First-principles data

Experiment gives unstrained Se (P3121) a volume of 26.10 Å³/atom (diffraction). trigonal Se in P3221 (-1.5% uniaxial strain along [11-20]) was studied in rev-vdW-DF2 (remark: doubtful: it relaxed to a cell whose proportions differ from the given one's by over 8%), where its cell volume per atom equals 25.0 A^3/atom. Ge2VSbTe5 in P3m1, No. 156 (-0.75% biaxial strain in the (0001) plane) was studied in rev-vdW-DF2, where its cell volume per atom equals 27.5 A^3/atom. Nb4MoN5 in R-3m, No. 166 (at 10 GPa) was studied in r2SCAN, where its cell volume per atom equals 10.3 A^3/atom. Experimentally, BaTiO3 (R3m) has a volume of 12.83 Å³/atom (diffraction). BaTiO3 (barium titanium oxide) in R-3, No. 148 was studied in PET-MAD-S 1.6 (machine-learned potential), where its cell volume per atom equals 14.3 A^3/atom. Within MACE-MPA-0 (machine-learned potential), HfZr2NbN4 in R3m, No. 160 (+0.75% uniaxial strain along [0001]) is found to have a cell volume per atom of 11.8 A^3/atom. Within LDA, InGaSe2Te in R3m is found to have a cell volume per atom of 23.9 A^3/atom. Hf3SiO8 in Pmm2, No. 25 was studied in MACE-MPA-0 (machine-learned potential), where its cell volume per atom equals 10.9 A^3/atom. As measured, unstrained NiSi (Pnma) has a volume of 12.15 Å³/atom (diffraction). Within PBEsol, NiSi (nickel monosilicide) in Pmmn, No. 59 (+2.4% biaxial strain in the (100) plane) is found to have a cell volume per atom of 11.4 A^3/atom. Within rev-vdW-DF2, KSn2AsF2 in P-6m2 (at 2 GPa) is found to have a cell volume per atom of 22.0 A^3/atom. Experimentally, unstrained TiFeO3 (R-3) has a volume of 10.53 Å³/atom (diffraction). LiNbO3-type TiFeO3 (+1.6% uniaxial strain along [0001]) was studied in PBE, where its cell volume per atom equals 10.5 A^3/atom. PbSi4Ge5 in I-4m2, No. 119 (-1% biaxial strain in the (001) plane) was studied in PBE, where its cell volume per atom equals 23.6 A^3/atom. CdCoO2 in Cmmm was studied in MACE-MPA-0 (machine-learned potential), where its cell volume per atom equals 12.2 A^3/atom. Within MACE-MPA-0 (machine-learned potential), Y8O8STe3 in P4/mmm is found to have a cell volume per atom of 18.7 A^3/atom. ScAl3O6 in P-3m1, No. 164 was studied in PBE, where its cell volume per atom equals 10.0 A^3/atom. MoGeSi in I4mm (-1.5% uniaxial strain along [001]) was studied in PBE, where its cell volume per atom equals 14.5 A^3/atom. When TiOs (Pm-3m) is measured, the volume is 14.47 Å³/atom (diffraction). CsCl-type TiOs was studied in CHGNet 0.3.0 (machine-learned potential), where its cell volume per atom equals 14.9 A^3/atom.